Calculated properties

Compound; Space group; System; Functional; Remark; Result; lab value
Fe7Ga; I4/mmm, #139; biaxially strained by +3% in the (110) plane, cell otherwise fixed; r2SCAN; -; "density of states within about 0.2 eV of the Fermi energy 0.606 states/eV per atom; spin polarization P close to the Fermi level -45.61 %; highest spin moment of any atom 2.810 μ_B; strain energy per atom 21.02 meV atom⁻¹; average in-plane stress (tensile positive) 8.730 GPa"; -
beta-elemental tin; I41/amd, #141; -1% (110) biaxial strain; PBEsol+D3(BJ); -; "density of states within about 0.2 eV of the Fermi energy 0.436 states/eV per atom; average v_F 13.41 10⁵ m/s; isotropically averaged Drude plasma energy 9.423 eV; mean ρ_0 × λ over crystal directions 8.127 10⁻¹⁶ Ω m²; strain energy per atom 1.968 meV atom⁻¹; average in-plane stress (tensile positive) -1.245 GPa"; -
CuAl2-type iron digermanide; -; -; LDA; -; "density of states within about 0.2 eV of the Fermi energy 0.547 states/eV per atom; spin polarization P close to the Fermi level -24.52 %; highest spin moment of any atom 1.179 μ_B"; ordered moment 1.2 μB (tetragonal Al2Cu type, for Fe)
TaNb4Mo; Cmmm, #65; +2% [100] uniaxial strain, lateral dimensions fixed; r2SCAN; -; "density of states within about 0.2 eV of the Fermi energy 1.209 states/eV per atom; strain energy per atom 6.473 meV atom⁻¹; uniaxial stress (tension positive) 5.565 GPa"; -
CoNi2Cu; R-3m; -; PBEsol+SOC; -; "density of states within about 0.2 eV of the Fermi energy 1.095 states/eV per atom; highest spin moment of any atom 1.661 μ_B; maximum absolute m_orb over all atomic sites 0.078 μ_B"; -
RuCd2; P4/mmm, #123; -; PBEsol+SOC; doubtful; density of states within about 0.2 eV of the Fermi energy 0.789 states/eV per atom; -
RuRhGaGe; F-43m, #216; -; OFR2; -; "density of states within about 0.2 eV of the Fermi energy 0.259 states/eV per atom; average v_F 3.799 10⁵ m/s"; -
Mg2NiPd; Fm-3m, #225; -; MS2; -; "density of states within about 0.2 eV of the Fermi energy 0.525 states/eV per atom; average v_F 5.426 10⁵ m/s"; -